First-principles data

- MgAgCl3 (P-31m, no. 162), +1.2% biaxial strain in the (11-20) plane: PBEsol volume 22.9 Å³/atom
- CaIn2PbBr6 (R3, no. 146), +3% uniaxial strain along [0001]: PBEsol static dielectric constant 14.2
- β-SrGeP2O8: HSE06 calculated band gap 6.45 eV
- H (Pa-3, no. 205), at 3 GPa: HSE06+D3 (remark: without LO-TO splitting) highest zone-center phonon 4377 cm-1 [measured: H2 (P63/mmc) at ambient pressure: highest zone-centre phonon 4150 cm⁻¹ (coherent Raman spectroscopy of the Q1(0) vibron)]
- CaLaZnIn (F-43m): PBEsol lowest optical phonon at the zone centre (negative if imaginary) 83.83 cm⁻¹, electron-phonon coupling constant λ 0.339, electrons' mean free path at 300 K 7.255 nm
- Sr6SnGeNF (F-43m, no. 216), on the lattice of Sr6SnPbNF: evGW0@r2SCAN calculated band gap 0.49 eV
- antiperovskite Ti3InN, -2% biaxial strain in the (001) plane: PBEsol lowest optical phonon at the zone centre (negative if imaginary) 167.3 cm⁻¹
- ordered Ta0.5Nb0.5As2 (P1, no. 1): PBEsol volume 17.7 Å³/atom
- Sc3Cu2Zn (P4/mmm), +1% uniaxial strain along [110], other dimensions held: HSE06 lowest optical phonon at the zone centre (negative if imaginary) 101.3 cm⁻¹
- TiSi4C5 (I-4, no. 82): r2SCAN shear modulus (Hill average) 132.7 GPa, Young's modulus (Hill average) 329.3 GPa, elastic constant C11 359.0 GPa, elastic constant C12 124.2 GPa, elastic constant C13 149.6 GPa
- GaAl3As4 (Pm): PET-OMAD-S (machine-learned potential) elastic Debye temperature 343.7 K
- BeO (Pm-3n, no. 223), at 10 GPa: HSE06 calculated smallest direct gap 7.205 eV [measured: BeO (P63mc) at ambient pressure: band gap 10.6 eV]